We ran MACE-MPA-0 (machine-learned potential) on a neutral Mn monovacancy (V_Mn) in L10-ordered MnGa (32-atom cell, Ga-rich) and found that its formation enthalpy is 0.24 eV.
We ran GGA-PBEsol on Y substituting for Hf in HfZrO4 in P-4m2 (1 in 4) and found that its computed widest gap in the density of states around EF is 4.223 eV and its computed energy gap between occupied and unoccupied states is 0.000 eV.
We ran GGA-PBEsol on In2AlGa3N6 in Cm and found that its computed Eg is 0.89 eV.
When Al3InP2Sb2(010) surface in Cm (4.2 Å film) is calculated with GGA-PBEsol, the electron affinity (EA) is 3.55 eV.
When the (11-20) surface of MgZnSSe in P3m1 (10.1 Å film) is calculated with HSE06@PBE, the computed smallest direct gap is 3.396 eV.
We ran PET-MAD-S 1.6+D3(BJ) (machine-learned potential) on Mg2Cd2SSeTe2 in Pmm2 and found that its isotropic shear modulus μ (Hill approximation) is 15.26 GPa, its Hill-averaged Young's modulus is 41.18 GPa, its frequency of the highest optical mode at Γ in the computed cell is 319.7 cm⁻¹ and its mixing energy relative to Cd4SSeTe2 and Mg4SSeTe2 in the Pmm2 structure is -1.377 meV per atom.
When K2WCl6 in Fm-3m is calculated with GGA-PBEsol, the mean density of states in a window of roughly ±0.4 eV centred on EF is 0.770 states/eV per atom and the frequency of the highest optical mode at Γ in the computed cell is 356.9 cm⁻¹.
When Na4TiSnO6 in C2 is calculated with WC (remark: doubtful), the reciprocal of the direction-averaged inverse hole effective mass is 3.640 m0.
When substitutional Au on the Cd site (Au_Cd) in Li2CdPb in Fm-3m (1 in 8) is calculated with PET-OMat-S (machine-learned potential), the substitution energy is -0.54 eV.
We ran LDA on the (110) surface of Si3C in Imm2 (12.9 Å film) and found that its vacuum work function is 4.61 eV.
We ran GGA-PBE on fcc Cu(001) surface (8.9 Å film) and found that its vacuum work function is 4.52 eV. Experimentally, it has a work function of 4.6 eV (single crystal, (001) face).
When Te in Pm-3m is calculated with SevenNet-l3i5 (machine-learned potential), the longitudinal acoustic velocity (polycrystalline average) is 2.937 km s⁻¹, the polycrystalline transverse sound velocity is 1.047 km s⁻¹ and the elastic-constant Debye temperature TD is 110.8 K. Measurements on Te (P3121) find a longitudinal speed of sound of 2610 m/s. Measurements on Te (P3221) find a transverse speed of sound of 1.41 km/s (polycrystal, 98% dense, ultrasonic pulse-echo). Measurements on Te (trigonal, P3121) find a Debye temperature of 153 K.
When CdZn4SSe4 in Imm2 is calculated with GGA-PBEsol, the volume is 22.8 Å3/atom.
We ran GGA-PBEsol on TaSTe in I-4m2 (remark: doubtful) and found that its mean density of states in a window of roughly ±0.4 eV centred on EF is 0.631 states/eV per atom.
When YAgTe2(100) surface in P-42_1m (13.8 Å film) is calculated with HSE, the computed Eg is 1.51 eV.
We ran r²SCAN+D3(BJ) on substitutional In on the Sn site (In_Sn) in HfSnS4 in P-3m1 (1 in 4) (remark: doubtful: the moment doesn't fit the electron count, so bands are partly filled on this k-mesh) and found that its computed widest gap in the density of states around EF is 1.267 eV and its computed energy gap between occupied and unoccupied states is 0.000 eV.
When Sn substituting for Al (next to 8 Al and 4 Nb) in TiNbAl6 in P4/mmm (1 in 24) is calculated with MACE-MPA-0 (machine-learned potential), the substitution energy is 1.43 eV.
When HfSnGeSi3N8 in Pm is calculated with GGA-PBE (remark: doubtful), the reciprocal of the direction-averaged inverse hole effective mass is 1.348 m0.
When a neutral O interstitial (O_i) in SiO2 in P6_322 (36-atom cell, O-rich) is calculated with LDA (remark: doubtful: it includes the strain energy of another functional's geometry), the formation enthalpy is 3.37 eV.
When Ge9Sn2C in Cm is calculated with SevenNet-l3i5 (machine-learned potential), the E_form is 0.20 eV/atom.
When the (11-20) surface of Al5N2P2As in R3m (3.6 Å film) is calculated with GGA-PBEsol, the ionization potential (IP) is 5.48 eV.
We ran HSE on the (11-20) surface of InAlP2 in P3m1 (6.0 Å film) and found that its computed smallest direct gap is 2.137 eV. In experiments on Al0.5In0.5P (alloy, F-43m), the smallest direct gap is 2.69 eV (film, 5 K).
We ran GGA-PBEsol on a neutral Co interstitial (Co_i) in β-Co (27-atom cell, from the pure elements) (remark: doubtful) and found that its formation enthalpy is 5.19 eV.
We ran r²SCAN on substitutional vanadium on the Zr site (site 2 of 4) in Zr4PtPd3Si4 in Pm (1 in 8) (remark: doubtful: it includes the strain energy of another functional's geometry) and found that its substitution energy is 1.82 eV.